Computed values

| compound | symmetry | case | experiment | theory | remark | result |
|---|---|---|---|---|---|---|
| GaPN2O | Cm | - | - | SevenNet-l3i5 (machine-learned potential) | - | formation energy -0.85 eV/atom |
| HfGe3O8 | P2/m | - | - | rSCAN | doubtful: it includes the strain energy of another functional's geometry | formation energy -2.34 eV/atom |
| HfMoCN(11-20) surface | P3m1 | t_film = 7.4 Å | - | GGA-PBEsol | - | work function 4.05 eV |
| MoNi3 | Pmmn | (100) surface, 8.5 Å film | - | r²SCAN | - | work function 5.05 eV |
| BaCu2PAs | I4mm | Sn_As center, sublattice concentration 1/5 | - | GGA-PBEsol | - | lattice constant a 4.124 Å; lattice constant c 11.52 Å; mean distance from the doped site to its 4 nearest neighbours 2.614 Å; change in volume per atom 1.404 % |
| CrFe2 | - | (10-10) thin film, film thickness ~10 Å, {211}-oriented with respect to the parent cubic axes | - | GGA-PBEsol | - | density of states within about 0.2 eV of the Fermi level 1.076 states/eV per atom; spin polarisation near the Fermi level 5.34 %; largest spin moment on one atom 2.254 μB |
| Cd3Zn5S8 | Pm | - | - | DFT-LDA | - | formation energy -0.79 eV/atom |
| 4H-Ag(10-10) surface | P63/mmc | t_film = 7.6 Å | Ag (Fm-3m): mean surface energy = 1.14 J/m² (crystal-vapour) | GGA-PBEsol | doubtful: it includes the strain energy of another functional's geometry | surface energy 1.03 J/m2 |
| Ge3Si3N8 | Imm2 | Sb_Si center (6-fold site), sublattice concentration 1/6 | - | DFT-LDA | doubtful: it includes the strain energy of another functional's geometry | substitution energy 6.71 eV |
| PtCu2(100) surface | C2/m | t_film = 4.0 Å | - | GGA-PBE | doubtful | density of states within about 0.2 eV of the Fermi level 0.706 states/eV per atom |
| rhombohedral perovskite LaAlO3 | - | - | volume = 10.85 Å³/atom (diffraction) | SevenNet-0 (machine-learned potential) | - | volume 11.1 Å³/atom |
| Al3Au | Pm-3m | - | - | GGA-PBE | - | density of states within about 0.4 eV of the Fermi level 0.414 states/eV per atom |
| TaRuNiAl | P4mm | - | - | WC | doubtful: it includes the strain energy of another functional's geometry | formation energy -0.44 eV/atom |
| InGa2P3 | Imm2 | (100) surface, 7.9 Å film | - | GGA-PBEsol | - | electron affinity 4.11 eV |
| CsKB6H6 | F-43m | - | - | GGA-PBEsol | - | volume 13.6 Å³/atom |
| Ru3Ga(0001) surface | P63/mmc | t_film = 4.3 Å | - | GGA-PBEsol | - | surface energy 1.91 J/m2 |
| Ni2SiGe(010) surface | Pmc21 | t_film = 5.7 Å | - | MACE-MPA-0 (machine-learned potential) | - | surface energy 1.85 J/m2 |
| Cd3HgTe4 | P-43m | Cl_Te center, sublattice concentration 1/16 | - | GGA-PBE | doubtful: it includes the strain energy of another functional's geometry | substitution energy 0.01 eV |
| epsilon-Ag3Sn(100) surface | Pmmn | t_film = 9.8 Å | - | GGA-PBE | - | work function 4.37 eV |
| Ni2SbTe2(11-20) surface | P63/mmc | t_film = 5.8 Å | - | GGA-PBE | - | mean distance to the nearest neighbour 2.512 Å; distance between the film's outermost nuclei 4.131 Å; shortest distance between two atoms 2.489 Å |
| Mn2AlSb(001) surface | P21 | t_film = 9.9 Å | - | GGA-PBE | - | mean distance to the nearest neighbour 2.583 Å; distance between the film's outermost nuclei 9.276 Å; shortest distance between two atoms 2.535 Å |
| Cd3HgSTe3 | P3m1 | - | - | GGA-PBEsol | - | shear modulus (Hill average) 13.50 GPa; Young's modulus (Hill average) 36.77 GPa; elastic constant C11 62.78 GPa; elastic constant C12 37.10 GPa; elastic constant C13 31.28 GPa |
| pyrochlore Y2Mn2O7 | - | - | - | GGA-PBEsol | - | largest spin moment on one atom 2.483 μB |
| NiCu2Al3(10-10) surface | P-3m1 | t_film = 3.6 Å | - | GGA-PBEsol | - | density of states within about 0.2 eV of the Fermi level 0.470 states/eV per atom |
| BiSbSeTe2 | R3m | - | - | PBE+D3 | doubtful: the gap is so narrow that the bands may be inverted | hole mass (harmonic mean over directions) 0.085 m_e |
| IrCoCuAl3 | P4mm | - | - | r²SCAN | - | density of states within about 0.4 eV of the Fermi level 0.227 states/eV per atom; spin polarisation near the Fermi level 2.78 %; largest spin moment on one atom 0.742 μB |
| Nb3Au | Pm-3n | Li substituting for Au, 1 in 8 | - | DFT-LDA | doubtful: it includes the strain energy of another functional's geometry | substitution energy 1.74 eV |
| WRuO4(100) surface | Cmmm | t_film = 6.8 Å | - | GGA-PBE | doubtful: it includes the strain energy of another functional's geometry | surface energy 1.05 J/m2 |
| GeSb2SeTe3 | R3m | - | - | rev-vdW-DF2 | - | formation energy -0.15 eV/atom |
| CaCo2As2(100) surface | I4/mmm | t_film = 8.0 Å | - | WC | - | magnetic moment 0.00 μB/atom |
| Zn5S3Se2 | R3m | (11-20) surface, 7.7 Å film | - | GGA-PBEsol | - | calculated band gap 2.38 eV |
| PtCoO2 | R-3m | - | - | GGA-PBE | - | density of states within about 0.4 eV of the Fermi level 0.245 states/eV per atom |